Calculated properties

| formula | symmetry | system | theory | theoretical energy band gap [eV] | lab value |
|---|---|---|---|---|---|
| silicon(IV) oxide (SiO₂) | P6₂22, #180 | - | HSE06@PBE | 7.45 | SiO2 (quartz, P3121): band gap 9.0 eV (approximate) |
| CdCl2-type cobaltous chloride | R3̄m, #166 | 2D sheet, number of layers: 1 | HSE03 | 3.92 | CoCl2 (R-3m): band gap 3.9 eV (film, 1 layer, scanning tunnelling spectroscopy at low temperature) |
| (101̄0) wurtzite cadmium(II) telluride surface | P6₃mc, #186 | film 15.9 angstroms in thickness | DFT-LDA | 1.05 | CdTe (P63mc): band gap 1.47 eV (film, UV-Vis absorption) |
| In₅P₃Bi₂ | I4̄m2, #119 | - | r²SCAN | 0.00 | - |